First-principles data

ZnS0.756Te0.244 in #216, random mixed crystal; HSE06; calculated band gap 2.43 eV
(210)-oriented cubic strontium zirconium trioxide surface, outermost layer ZrO2, subsurface SrO and, on the other side, outermost layer SrO, subsurface ZrO2; r2SCAN; mean surface energy 1.30 J/m²; filled surface states above valence top 0.28 eV; empty surface states below conduction bottom 0.72 eV; mean tensile surface stress averaged over directions 2.0 N/m
(010)-oriented KSb2(PO4)(SO4)2 surface in #2, outermost layer half a plane of O, subsurface half a plane of O and OS; r2SCAN; surface energy 0.17 J/m2
AgMgAsO4 in I-4, Mg on As's site; HSE06; transition level above valence band (0/-1) 1.51 eV; transition level below conduction band (0/-1) 2.00 eV; transition level above valence band (-1/-2) 2.88 eV; transition level below conduction band (-1/-2) 0.64 eV
LiTbSe2 in #166, interstitial Li (Li_i); r²SCAN with HSE06 band edges (remark: 4f levels left out); transition level above valence band (+1/0) 2.29 eV; transition level below conduction band (+1/0) 0.02 eV
ZnBe3Te4 in #215, Al dopant on a Be site (Al_Be); r²SCAN with HSE06 band edges; transition level above valence band (+1/-1) 2.43 eV; transition level below conduction band (+1/-1) 0.28 eV
(001)-oriented Ca2FeGaO5 surface in #62, outermost layer 2 O, subsurface O; r²SCAN+U; tensile surface stress averaged over directions -0.2 N/m
triclinic tungstia in #2, Sb dopant on a W site (Sb_W), Wyckoff 2i, at 0.25 0.53 0.72 in direct coordinates; r²SCAN with HSE06 band edges; emission width at 300 K (electron capture at charge 0) 0.65 eV
tetragonal pentamolybdenum trisilicide in #140, Pd in dilute solid solution; r2SCAN (remark: it replaces Mo; with a chemical potential of -0.31 eV for the replaced atom); heat of solution from its element 0.34 eV
MgHg3Te4 in Pmn21, (100) surface, ending in MgHgTe2 over Hg2Te2, from the bulk band edges; HSE06; electron affinity 4.58 eV
magnesium monoxide, F–B defect pair (F_O–B_Mg); HSE06 (remark: B_Mg–F_O can rearrange into a lower defect; some electrons of B_Mg(-2) may be the host's own); binding energy (positive if they attract) (Fermi level at the conduction band's bottom) 1.87 eV
(120)-oriented Sr5In2Bi6 surface in #55, outermost layer half a plane of Sr, subsurface SrBi; r²SCAN+rVV10; surface energy 0.52 J/m2
(11-1)-oriented Mn(H2PO4)2·2H2O surface in #14, outermost layer H, subsurface half a plane of O, O, H, P, H, H2O, O, half a plane of O, H, H, O, O and O, from the bulk band edges; HSE06; electron affinity 0.82 eV
Mg(H2SO4)2(HSO4)2 in P21/c, (001) surface, ending in O over H (out of HO2), 2 O (out of HO2), H (out of HO), O, half a plane of S, O (out of HO), O, H (out of HO2), 2 O (out of HO2) and Mg; r²SCAN+rVV10; filled surface states above valence top 1.85 eV; tensile surface stress averaged over directions 0.2 N/m
(010)-oriented Sc2ZrO surface in #65, outermost layer Sc, subsurface ZrO; r2SCAN; tensile surface stress averaged over directions 0.5 N/m
(10-10)-oriented MgIrAsO6 surface in #163, outermost layer AsO2 (out of IrAsO4), subsurface IrO2 (out of IrAsO4) and Mg2O4; r2SCAN; surface energy 1.16 J/m2
(111)-oriented TaVO4 surface in #13, outermost layer O, subsurface O and O, from the bulk band edges; HSE06; ionization energy 6.68 eV
Hg2As3Br in #15, Se dopant on a Br site (Se_Br); HSE06; transition level above valence band (+1/-1) 0.65 eV; transition level below conduction band (+1/-1) 0.81 eV
NdEr3S6 in P21/m, interstitial S, in the growth that favours it most; r²SCAN with HSE06 band edges (remark: further charges may be stable); formation energy with Fermi level at valence band top (charge 0) 1.16 eV; formation energy with Fermi level at valence band top (charge -1) 3.60 eV; formation energy with Fermi level at valence band top (charge -2) 5.40 eV
HgZn2Se3 in #9, F dopant on a Se site (F_Se), Wyckoff site 4a, (x, y, z) = (0.14, 0.09, 0.4), atomic chemical potentials minimizing the defect formation energy; r²SCAN+rVV10 with HSE06 band edges; formation energy with Fermi level at valence band top (charge +1) 0.23 eV; formation energy with Fermi level at valence band top (charge 0) 1.60 eV; formation energy with Fermi level at valence band top (charge -1) 2.25 eV
(10-11)-oriented ZnCr3(SO4)6 surface in #146, outermost layer O (out of SO), subsurface S (out of SO) and 2 O; r2SCAN; work function 8.39 eV
(101)-oriented CaMgGe surface in #62, outermost layer CaGe, subsurface Ca; r2SCAN; outer atoms move out from slab middle (Ca) 0.10 Å; outer atoms move out from slab middle (Ge) -0.10 Å
La6MoO12 in #148, La/Mo site exchange, charge: 0; r2SCAN; energy to exchange two nearby atoms 1.45 eV
diarsenic triselenide in #12; r²SCAN+rVV10; volume 24.2 Å³/atom; vs observed: volume 23.13 Å³/atom (diffraction)
MgZnSeS in #160, Zn vacancy (V_Zn); r²SCAN with HSE06 band edges (remark: further charges may be stable); unpaired electrons (charge +2) 0.00; unpaired electrons (charge -1) 1; unpaired electrons (charge -2) 0.00
(101)-oriented Sr2Rh4Sn3Sb surface in #115, outermost layer half a plane of Sr, subsurface RhSb; r2SCAN; work function 3.10 eV
Ba3Zr2O7 in #139, Cl dopant on an O site (Cl_O), at (0, 0, 0.31) on a 4e lattice site; HSE06; transition level above valence band (+1/0) 4.68 eV; transition level below conduction band (+1/0) 0.00 eV
B2 AgCd, neutral Ag vacancy (V_Ag), silver-rich environment; r2SCAN; unrelaxed formation energy 0.54 eV; change of net moment 0.0 μB
(131)-oriented Ca6Te5Se surface in #12, outermost layer Ca6Te5Se, subsurface Ca6Te5Se; r²SCAN+rVV10; tensile surface stress averaged over directions 0.8 N/m
(111)-oriented TiNb4 surface in #69, outermost layer half a plane of Ti, subsurface Nb; r2SCAN; outer atoms move out from slab middle (Ti) -0.24 Å
Hf3O3N2 in #63, O vacancy (V_O), Wyck. 8f, x/a = 0, y/b = 0.04, z/c = 0.12; r²SCAN with HSE06 band edges (remark: further charges may be stable); zero phonon line (electron capture at charge +2) 2.42 eV; relaxation energy (electron capture at charge +2) 0.96 eV; mean phonon energy (electron capture at charge +2) 48 meV; lower bound on the Huang Rhys factor (electron capture at charge +2) 20.1; classical barrier to nonradiative capture (electron capture at charge +2) 0.55 eV; emission peak if radiative (electron capture at charge +2) 1.46 eV
HfO2, Be migration by the interstitial mechanism, monoclinic, charge +2; HSE06 (remark: this method missed its lab check); migration barrier (along [0 0 1]) 0.60 eV